First-principles data

DFT (PBEsol) run on TaMoCSi (space group R3m), -0.8% biaxial strain in the (0001) plane finished: cell volume per atom = 13.2 Å^3/atom
SevenNet-0 (machine-learned potential) run on Sc2InAl3Cu3O12 (space group Cm) finished: cell volume per atom = 11.2 Å^3/atom
PET-OMat-S (machine-learned potential) run on InCu₂Ir (space group R3m), under an applied pressure of 2.5 GPa finished: cell volume per atom = 14.5 Å^3/atom
DFT (PBE) run on Ga₃NiY (space group Pnma) finished: cell volume per atom = 17.5 Å^3/atom
MACE-MPA-0 (machine-learned potential) run on Al2Cu (space group P4/mmm) finished: cell volume per atom = 16.6 Å^3/atom [measured: Al2Cu (I4/mcm): volume = 14.96 Å³/atom (diffraction)]
DFT-LDA run on MnPBr (space group Pca2₁), treated as non-magnetic finished: cell volume per atom = 15.7 Å^3/atom
DFT (PBEsol) run on MoSiC₂ (space group P6₃mc), -1% uniaxial strain parallel to [0001] finished: cell volume per atom = 11.4 Å^3/atom
DFT (PBE) run on Sn₈AuNi (space group C222), +4.5% uniaxial strain parallel to [001] finished: cell volume per atom = 25.5 Å^3/atom
vdW-DF2 run on MoPtSe₄ (space group P2/m) finished: cell volume per atom = 25.1 Å^3/atom
PW91 run on cubic barium titanate, under an applied pressure of 4 GPa finished: cell volume per atom = 12.7 Å^3/atom [measured: BaTiO3 (Pm-3m) at ambient pressure: volume = 12.87 Å³/atom (diffraction)]
r2SCAN+rVV10 run on GaAlY₆C₂ (space group Fm3̄m) finished: cell volume per atom = 23.0 Å^3/atom
DFT (PBEsol) run on L12 ScAl3 (space group Pm-3m), at 4 GPa finished: cell volume per atom = 16.3 Å^3/atom
DFT (PBEsol) run on TiMgN₂ (space group P6₃/mmc) finished: cell volume per atom = 9.7 Å^3/atom
DFT (PBE) run on copper iron selenide (space group P3m1), biaxially strained by +1.5% in the (0001) plane finished: cell volume per atom = 21.9 Å^3/atom [measured: unstrained CuFeSe2 (P-42c): volume = 21.12 Å³/atom (diffraction)]
DFT (PBE) run on CdMg3S2Se2 (space group P3m1), at 8 GPa finished: cell volume per atom = 22.6 Å^3/atom
SevenNet-0+D3(BJ) (machine-learned potential) run on TiHfS₄ (space group P2/m) finished: cell volume per atom = 19.7 Å^3/atom
r2SCAN+rVV10 run on strontium titanate (space group P4mm) finished: cell volume per atom = 11.8 Å^3/atom [measured: SrTiO3 (Pm-3m): volume = 11.85 Å³/atom (diffraction)]
DFT (PBE) run on CrNbVN3 (space group P-6) finished: cell volume per atom = 10.1 Å^3/atom
DFT (PBEsol) run on rock-salt scandium nitride (space group Fm3̄m), biaxially strained by -1.5% in the (001) plane finished: cell volume per atom = 10.9 Å^3/atom [measured: unstrained ScN (Fm-3m): volume = 11.39 Å³/atom (diffraction)]
PET-OMat-S (machine-learned potential) run on FeEu₃O (space group Pm3̄m) finished: cell volume per atom = 25.7 Å^3/atom
DFT (PBE) run on Pd₃Co₅Si₂Ge₂ (space group Pmm2) finished: cell volume per atom = 12.6 Å^3/atom
PET-OMAD-S (machine-learned potential) run on BiAgO₂ (space group P4mm), under an applied pressure of 4.5 GPa finished: cell volume per atom = 14.1 Å^3/atom
PET-OMat-S (machine-learned potential) run on Ni₂Fe (space group I4/mmm) finished: cell volume per atom = 11.0 Å^3/atom
r2SCAN+D3(BJ) run on WSTe (space group Pm), -3% uniaxial strain parallel to [010] finished: cell volume per atom = 22.0 Å^3/atom